{"formula": "AlB3P4", "sg": "Imm2", "xc": "PBE0@PBE", "computed energy gap [eV]": 1.29}
{"formula": "AlAs", "observed": "volume 22.67 Å³/atom (diffraction)", "xc": "PBE+D3", "volume per atom [Å3/atom]": 23.5}
{"formula": "W₂MoReS₈", "sg": "P6̄m2", "case": "at a pressure of 1 GPa", "xc": "rev-vdW-DF2", "density of electronic states g(E) within roughly 0.4 eV on either side of the Fermi level [states/eV per atom]": 0.295}
{"formula": "ordered In₀.₅Al₁.₅O₃", "sg": "Cm", "xc": "MACE-MPA-0 (machine-learned potential)", "volume per atom [Å3/atom]": 10.9}
{"formula": "LiAsCr₄O₈", "sg": "I4̄m2", "case": "-1% equibiaxial strain in (001)", "xc": "GGA-PBEsol", "computed energy gap [eV]": 0.78}
{"formula": "Mg₂CdZn₃O₆", "sg": "P3m1", "case": "-1% equibiaxial strain in (112̄0)", "xc": "HSE06@PBE", "computed minimum direct energy gap [eV]": 2.883}
{"formula": "ordered Al₀.₂₅In₀.₂₅Ga₀.₅Sb", "sg": "Pm", "case": "-1.6% equibiaxial strain in (001)", "xc": "GGA-PBE", "remark": "doubtful: the k-mesh, or the interpolation on it, may be too coarse", "mean in-plane stress σ∥ (positive = tensile) [GPa]": -1.504}
{"formula": "Na₃PaF₈", "sg": "I4/mmm", "case": "-1.2% [001] uniaxial strain", "xc": "r2SCAN+rVV10", "energy difference ΔE with respect to the unstrained lattice [meV per atom]": 0.628, "applied uniaxial stress (σ > 0 for tension) [GPa]": -1.277}
{"formula": "ordered Ge₀.₅Si₄.₅C₂", "sg": "Cm", "xc": "PET-MAD-S 1.6 (machine-learned potential)", "lowest Γ-point phonon frequency excluding acoustic modes (imaginary reported as negative) [cm-1]": 140.0}
{"formula": "Zr₂TaMoC₄", "sg": "C2/m", "xc": "RPBE", "density of electronic states g(E) within roughly 0.2 eV on either side of the Fermi level [states/eV per atom]": 0.352}
{"formula": "Pt₄Au₃Ag₂Sn₃", "sg": "P3̄m1", "xc": "optB88-vdW", "density of electronic states g(E) within roughly 0.4 eV on either side of the Fermi level [states/eV per atom]": 0.399}
{"formula": "ordered Mg₀.₂₅Cd₀.₂₅Zn₀.₅Te", "sg": "Pm", "case": "-2.25% equibiaxial strain in (001)", "xc": "PET-OMAD-S+D3(BJ) (machine-learned potential)", "volume per atom [Å3/atom]": 28.9}
{"formula": "La₂YLuO₆", "sg": "P3m1", "xc": "GGA-PBEsol", "lowest Γ-point phonon frequency excluding acoustic modes (imaginary reported as negative) [cm-1]": 66.80}
{"formula": "ordered Cd₀.₅Hg₀.₅Te", "sg": "P3m1", "case": "-2% [112̄0] uniaxial strain", "xc": "PET-OMAD-S (machine-learned potential)", "volume per atom [Å3/atom]": 34.2}
{"formula": "MnFe₂Ni₉", "sg": "P4/mmm", "xc": "PET-OMat-S (machine-learned potential)", "heat of formation [eV per atom]": -0.10}
{"formula": "Ni₂NH", "sg": "P4̄m2", "case": "at a pressure of 4 GPa", "xc": "BLYP", "remark": "doubtful", "density of electronic states g(E) within roughly 0.2 eV on either side of the Fermi level [states/eV per atom]": 0.266}
{"formula": "ordered Hf₀.₅Zr₀.₅Se₂", "sg": "P3̄m1", "case": "+1% equibiaxial strain in (0001)", "xc": "PBE+D3(BJ)", "energy difference ΔE with respect to the unstrained lattice [meV per atom]": 1.760, "mean in-plane stress σ∥ (positive = tensile) [GPa]": 1.288}
{"formula": "AlN", "sg": "P6₃/mmc", "case": "P63/mmc symmetry prior to optimization", "observed": "AlN (hexagonal, P63mc): formation enthalpy -318 kJ/mol, or -1.648 eV/atom (298 K)", "xc": "rSCAN", "heat of formation [eV per atom]": -0.85}
{"formula": "Cd4S2SeTe", "sg": "P3m1", "xc": "GGA-PBEsol", "volume per atom [Å3/atom]": 27.6}
{"formula": "ordered Zr₀.₂₅Hf₀.₇₅Si", "sg": "Pmm2", "xc": "DFT-LDA", "remark": "doubtful", "density of electronic states g(E) within roughly 0.2 eV on either side of the Fermi level [states/eV per atom]": 0.465}
{"formula": "AlB₃N₄", "sg": "Pmm2", "case": "at a pressure of 3 GPa", "xc": "PBE+D3(BJ)", "lattice parameter a [Å]": 2.631, "cell length b [Å]": 5.985, "c lattice constant [Å]": 4.696, "volumetric mass density [g/cc]": 2.592, "average nearest-neighbor distance ⟨dNN⟩ [Å]": 1.496, "min. B–1NN distance [Å]": 1.363}
{"formula": "ordered Ta₀.₅Nb₀.₅Co₂", "sg": "P6̄m2", "xc": "PET-OMat-S (machine-learned potential)", "polycrystalline shear modulus in the Voigt-Reuss-Hill approximation [GPa]": 97.93, "Young's modulus E in the Hill approximation [GPa]": 253.9, "elastic modulus C11 [GPa]": 369.6, "elastic modulus C12 [GPa]": 138.8, "elastic modulus C13 [GPa]": 126.8, "elastic modulus C33 [GPa]": 348.8}
{"formula": "ZrTiMoN₃", "sg": "P3m1", "xc": "GGA-PBE", "heat of formation [eV per atom]": -1.17}
{"formula": "TiZrO4", "sg": "Cmmm", "xc": "rigid-ion Morse (force field)", "structural energy difference relative to the R3̄m form [meV per atom]": -347.4}
{"formula": "ordered MnTe₀.₇₅Se₀.₂₅", "sg": "R3̄m", "case": "+0.75% [0001] uniaxial strain", "xc": "GGA-PBE", "net magnetization [Bohr magnetons per atom]": 0.00}
{"formula": "titanite-type MnSi₂O₅", "xc": "r²SCAN", "net magnetization [Bohr magnetons per atom]": 0.00}
{"formula": "theta-Al₂O₃", "case": "uniaxial [010] strain of +1.6%, laterally clamped", "xc": "DFT-LDA", "hole effective mass (harmonic mean over directions) [m₀]": 4.342, "energy difference ΔE with respect to the unstrained lattice [meV per atom]": 2.747, "applied uniaxial stress (σ > 0 for tension) [GPa]": 6.342}
{"formula": "SnSi2", "sg": "I-4m2", "case": "on the lattice of GeSi2", "xc": "MACE-MPA-0 (machine-learned potential)", "bulk modulus K [GPa]": 145}
{"formula": "B₆P", "sg": "R3̄m", "case": "at a pressure of 1.5 GPa", "xc": "r²SCAN", "remark": "without LO-TO splitting", "ω_max(Γ) [cm-1]": 1074}
{"formula": "ordered W₀.₅Mo₀.₅STe", "sg": "P6̄m2", "xc": "PBE+D3(BJ)", "heat of formation [eV per atom]": -0.55}
{"formula": "Ni₃Au", "sg": "Fm3̄m", "xc": "PW91", "density of electronic states g(E) within roughly 0.2 eV on either side of the Fermi level [states/eV per atom]": 1.425, "average Fermi velocity [10⁵ m/s]": 2.107, "spin polarization near the Fermi level [%]": -71.01, "maximum local spin moment [Bohr magnetons]": 0.592}
{"formula": "wurtzite BAs", "sg": "P63mc", "case": "-2% biaxial strain in the (0001) plane", "observed": "unstrained BAs (cubic (zinc blende), F-43m): band gap 1.82 eV (single crystal, 300 K, UV-visible absorption)", "xc": "GGA-PBE", "computed energy gap [eV]": 1.17}